DFT results

compound  symmetry  system  expt.  method  remark  result
TaAsO5  P4/nmm  -3.6% uniaxial strain along [110]  -  PET-OMAD-S (machine-learned potential)  -  V/N 13 Å^3/atom
MgGaAlSeS2Te  P1  -  -  PBEsol  -  frequency of the lowest Γ-point optical mode (negative values denote imaginary frequencies) 70.29 cm-1; ⟨ε∞⟩ 6.253; n∞ (orientational average) 2.501
Ti4MoAl3  I4/mmm  -  -  OFR2  -  heat of formation -0.4 eV atom⁻¹
Mg2ZnAs2  P3m1  -  -  r2SCAN  without LO-TO splitting  maximum zone-center phonon frequency (no LO-TO splitting) 308 cm-1
Cd3PbSn2S6  Pm  -  -  PBEsol  -  calculated band gap Eg 0.0 eV
Rh2CuGa  Fm-3m  -  -  r2SCAN  without LO-TO splitting  maximum zone-center phonon frequency (no LO-TO splitting) 233 cm-1
TiIr2In  P4/mmm  -  -  PBEsol  -  Debye temperature from elastic constants 336.3 K
TaW  P4/nmm  -  -  PBEsol  -  electronic density of states near the Fermi level (within about 0.2 eV) 0.613 states/eV per atom; mean magnitude of the group velocity on the Fermi surface 7.097 10⁵ m/s; Voigt–Reuss–Hill shear modulus 106.1 GPa; Young's modulus E in the Hill approximation 280.4 GPa; elastic constant C11 421.6 GPa; elastic constant C12 187.3 GPa
Ti4Ga3  P6/mmm  -  -  WC  -  calculated band gap Eg 0.0 eV
isoferroplatinum (FePt3)  -  -1.6% isotropic strain within the (001) plane  unstrained FePt3 (Pm-3m): volume 14.42 Å³/atom (diffraction)  r2SCAN  not the ground state  V/N 15 Å^3/atom
Mg2Cd2STe3  Cm  -3.6% biaxial strain in the (001) plane  -  r2SCAN  -  frequency of the lowest Γ-point optical mode (negative values denote imaginary frequencies) 28.20 cm-1; ⟨ε∞⟩ 5.819; n∞ (orientational average) 2.412
TlScF6  R-3  -  -  PBEsol  -  heat of formation -2.9 eV atom⁻¹
Ag3In2GaTe6  C2  -  -  r2SCAN  -  heat of formation -0.3 eV atom⁻¹
SrLiN  I4mm  -  -  r2SCANh  -  V/N 16 Å^3/atom
CdAl4P4Te  R3m  -1% strain applied along the [11-20] axis  -  SevenNet-0 (machine-learned potential)  -  V/N 23 Å^3/atom
ScInAl2N4  P-4m2  -  -  PET-MAD-S 1.6 (machine-learned potential)  -  frequency of the lowest Γ-point optical mode (negative values denote imaginary frequencies) 127.9 cm-1; κl,avg (300 K) 70.03 W m⁻¹ K⁻¹; 300 K lattice thermal conductivity (LTC) transverse to the c axis 88.44 W m⁻¹ K⁻¹; lattice contribution to the c-axis thermal conductivity at 300 K 33.21 W m⁻¹ K⁻¹; κl,avg (300 K, no isotope scattering) 70.32 W m⁻¹ K⁻¹
Ti2CuPd5  I4/mmm  -  -  HSE06  -  calculated band gap Eg 0.0 eV
Zr6AuSn  Pm-3  -  -  r2SCAN  -  calculated band gap Eg 0.0 eV
MgHg2ZnS4  R3m  -  -  r2SCAN  -  hole effective mass (harmonic mean over directions) 0.314 mₑ
LiK2BiBr6  R3  -  -  PBEsol  -  crystal density 4.006 g/cm3; avg. NN distance rNN 2.846 Å; lattice parameter a 7.694 Å; cell parameter along the c axis 18.77 Å; average distance from the Br site to its 2 nearest neighbors 2.794 Å
ordered BaS0.25Se0.75  R-3m  -  -  HSE06  -  calculated Eg (direct) 3.124 eV
NaGeSb  P63mc  +1% isotropic strain within the (0001) plane  -  vdW-DF-cx  -  strain-induced change in total energy 1.184 meV atom⁻¹; average in-plane stress (tensile positive) 0.476 GPa
R-niobium(V) oxide  C2/m  ε = -3% along [001], all other strain components zero  -  PBEsol  doubtful  frequency of the lowest Γ-point optical mode (negative values denote imaginary frequencies) -52.80 cm-1
Nb2CuCS2  P3m1  -  -  r2SCAN  -  V/N 15 Å^3/atom
In2Ga5N4As3  Cm  -  -  r2SCAN  -  frequency of the lowest Γ-point optical mode (negative values denote imaginary frequencies) 56.97 cm-1
ordered PtGe0.5Si0.5  Cm  -  -  RPA@r2SCAN  doubtful: it includes the strain energy of another functional's geometry  heat of formation -0.4 eV atom⁻¹
YTiNO2  I212121  -  -  PBEsol+DMFT  -  largest local d moment surviving at long times in the paramagnet 0.039 Bohr magnetons; largest instantaneous d-shell magnetic moment 1.258 Bohr magnetons
AuAlS2  C2/c  +1.5% isotropic strain within the (001) plane  -  DD-r2SCANH  -  calculated Eg (direct) 2.333 eV
ScZn2SbS6  R3  -  -  r2SCAN  -  V/N 20 Å^3/atom
Sc2ZrIn  P4/mmm  +2% biaxial strain in the (001) plane, other dimensions held  -  HSE06  without LO-TO splitting  maximum zone-center phonon frequency (no LO-TO splitting) 202 cm-1
ordered Sn0.2Si0.8C  Imm2  -  -  PET-OMat-S (machine-learned potential)  -  frequency of the lowest Γ-point optical mode (negative values denote imaginary frequencies) 151.9 cm-1; κl,avg (300 K) 108.6 W m⁻¹ K⁻¹; κl,avg (300 K, no isotope scattering) 129.0 W m⁻¹ K⁻¹
thortveitite-type yttrium pyrosilicate  -  -1% isotropic strain within the (001) plane  -  MACE-MPA-0 (machine-learned potential)  -  strain-induced change in total energy 1.587 meV atom⁻¹; average in-plane stress (tensile positive) -1.901 GPa